Crystal & Symmetry & Case & Method & Remark & Result & expt. \\
\hline
Ru$_{5}$Si$_{4}$Ta & P4/mmm, no. 123 & pressurized to 8 GPa & HSEsol & - & density of states N(E) averaged over approximately E$_{F}$ ± 0.2 eV 0.272 states/eV per atom & - \\
Ba$_{2}$IrO$_{4}$ & I4/mmm, no. 139 & biaxially strained by +1% in the (110) plane, cell otherwise fixed & HSE & - & density of states N(E) averaged over approximately E$_{F}$ ± 0.2 eV 0.404 states/eV per atom; ΔE vs. the undeformed cell 2.581 meV atom⁻¹; average in-plane stress (σ$_{xx}$ + σ$_{yy}$)/2 (tensile > 0) 2.573 GPa & - \\
LuRuIn5 & P4/mmm & - & MS1 & - & density of states N(E) averaged over approximately E$_{F}$ ± 0.2 eV 0.388 states/eV per atom & - \\
Mo$_{5}$Ti & Cmmm, no. 65 & at the lattice parameters of VMo$_{5}$ & HSE & - & density of states N(E) averaged over approximately E$_{F}$ ± 0.2 eV 0.361 states/eV per atom & - \\
Mg3ZrCu4 & Im-3m & - & HSE & - & density of states N(E) averaged over approximately E$_{F}$ ± 0.2 eV 0.647 states/eV per atom & - \\
body-centered cubic Nb & - & -1.5% [001] uniaxial strain & GGA-PBEsol & - & density of states N(E) averaged over approximately E$_{F}$ ± 0.2 eV 1.505 states/eV per atom; ⟨v$_{F}$⟩ 5.654 10⁵ m/s; polarization-averaged intraband plasma energy 9.454 eV; in-plane Drude plasma frequency 9.389 eV; ħω_p,c 9.581 eV; directionally averaged resistivity–mean free path product 3.818 10⁻¹⁶ Ω m² & unstrained Nb (Im-3m): plasma energy = 7.91 eV (from infrared Drude fit, optical), plasma energy = 7.21 eV (from infrared Drude fit, optical), product of resistivity and mean free path = 3.72 10⁻¹⁶ Ω m² (the material constant of Mayadas et al.) \\
CuLaTe & P$\bar{6}$m2, no. 187 & - & LDA & - & density of states N(E) averaged over approximately E$_{F}$ ± 0.2 eV 0.283 states/eV per atom & - \\
InIrY$_{2}$ & P4/mmm, no. 123 & - & GGA-PBEsol & - & density of states N(E) averaged over approximately E$_{F}$ ± 0.2 eV 0.607 states/eV per atom; Hill shear modulus 26.95 GPa; VRH Young's modulus 72.92 GPa; elastic constant C$_{11}$ 114.5 GPa; elastic constant C$_{12}$ 71.66 GPa; elastic constant C$_{13}$ 76.91 GPa & - \\
CMoNTa & R3m, no. 160 & at the lattice parameters of TaNbCN & HSE & - & density of states N(E) averaged over approximately E$_{F}$ ± 0.2 eV 0.276 states/eV per atom; ⟨v$_{F}$⟩ 6.996 10⁵ m/s & - \\
Ag$_{3}$Hg$_{2}$ & C2/m, no. 12 & at the lattice parameters of Au$_{2}$Ag$_{3}$ & rVV10 & - & density of states N(E) averaged over approximately E$_{F}$ ± 0.2 eV 0.257 states/eV per atom & - \\
AsGa$_{2}$InSb$_{2}$ & P3m1, no. 156 & (10$\bar{1}$0) in-plane biaxial strain of -1.5% & vdW-DF-cx & - & density of states N(E) averaged over approximately E$_{F}$ ± 0.2 eV 0.073 states/eV per atom & - \\
ZrPdGe2 & P4/nmm & on the lattice of ZrAuGe2 & HSE & doubtful & density of states N(E) averaged over approximately E$_{F}$ ± 0.2 eV 0.406 states/eV per atom & - \\